First-principles data

SnSb$_{2}$O$_{6}$ [C2/c] by r2SCAN (remark: doubtful: two programs disagree under PBEsol) => reflectivity at 589 nm 21.32 %, refractive index n (λ = 589 nm) 2.560, absorption index k at 589 nm 0.584
Ba$_{3}$NbFe$_{2}$S$_{9}$ [P$\bar{3}$m1], at 2 GPa by PBEsol => density of electronic states g(E) within roughly 0.4 eV on either side of the Fermi level 0.552 states/eV per atom, spin polarization near the Fermi level -31.76 %, largest single-site spin moment (m$_{max}$) 2.547 μB
TaNb$_{7}$N$_{4}$ [P3m1] by r2SCAN+SOC => formation energy from the elements -0.92 eV per atom
CF$_{5}$NS$_{2}$ [P$\bar{1}$] by HSE06+D3 => largest F–ligand distance in the first coordination shell 1.585 Å
Nb$_{7}$Sn [I4/mmm] by PBEsol => calculated band gap E$_{g}$ 0.00 eV
Ta$_{2}$Ge [I4/mmm] by HSE06 => average volume per atom 17.0 Å³ per atom
L12 Pt$_{3}$Ag [Pm$\bar{3}$m] by PET-OMAD-S (machine-learned potential) => average volume per atom 15.3 Å³ per atom; vs experiment: volume 14.83 Å³/atom (diffraction)
Ag$_{5}$Cu$_{3}$ [P2/m], +0.8% biaxial strain in the (001) plane by HISS => calculated band gap E$_{g}$ 0.00 eV